First-principles data

Crystal	Space group	Case	Functional	Result	experiment
fluorite-type CrO2	Fm-3m	-	DFT-PBEsol	calculated bandgap energy 0.59 eV	-
intermetallic CsK2Au3Bi2	R-3m	-	TASK	calculated bandgap energy 1.79 eV	-
gamma-CuTi-type TiAg	-	+1.6% uniaxial strain along [110]	HISS	atomic volume 17.3 Å³ per atom	unstrained TiAg (P4/mmm): volume 17.17 Å³/atom (diffraction)
cadmium aluminum boride (CdAlB4)	Immm	-	DFT-HSE06	calculated bandgap energy 0.00 eV	-